Calculated properties

| crystal | symmetry | system | functional | remark | result | experiment |
|---|---|---|---|---|---|---|
| B2 Ba1 Ir1 Ru1 | I-4m2, #119 | - | r²SCAN | - | bulk modulus 97 GPa | - |
| Mg1 Mn1 O8 Ti3 | R3m, #160 | - | r2SCAN+U | - | volume 11.6 Å³ per atom | - |
| ZB indium phosphide | - | - | HSE06+D3 | - | volume 24.8 Å³ per atom | volume = 25.03 Å³/atom (diffraction) |
| Al1 Bi2 Cs3 | Pbca, #61 | - | r2SCAN+rVV10 | - | magnetic moment 0.00 μB per atom | - |
| LuZrCdTl5 | P4mm | - | r²SCAN | - | volume 26.2 Å³ per atom | - |
| Bi2 Ca1 K2 | P4/mbm, #127 | - | r2SCAN+rVV10 | - | magnetic moment 0.00 μB per atom | - |
| Ag3Sn3Ge2P6 | I-43m | - | HSE06 | - | computed band gap 1.40 eV | - |
| As1 Mo1 Se2 | P3, #143 | - | r2SCAN+rVV10 | - | computed band gap 0.61 eV | - |
| zinc orthotitanate | P4_122, #91 | - | B3LYP | - | formation energy -2.37 eV per atom | formation enthalpy = -1649.8 kJ/mol (tetragonal, 298 K) |
| MgZnSb4 | Pc | temperature: 300 | r²SCAN | - | lattice thermal conductivity along c at 300 K by the Boltzmann equation in r2SCAN 4.01 W/(m K) | - |
| Fe2 Ga1 Li1 O8 Rh2 | P4_32_12, #96 | temperature: 300, grain: 50 | r2SCAN+U | without scattering by spins | lattice thermal conductivity in its best direction at 300 K by the Boltzmann equation in r2SCAN+U 20.54 W/(m K); mean lattice thermal conductivity with one isotope of each element at 300 K by the Boltzmann equation in r2SCAN+U 20.31 W/(m K); lattice thermal conductivity along a at 300 K by the Boltzmann equation in r2SCAN+U 20.10 W/(m K); lattice thermal conductivity along b at 300 K by the Boltzmann equation in r2SCAN+U 20.10 W/(m K); lattice thermal conductivity along c at 300 K by the Boltzmann equation in r2SCAN+U 20.54 W/(m K) | - |
| Al13 Mg3 O2 | P-3m1, #164 | - | r²SCAN | - | bulk modulus 94 GPa | - |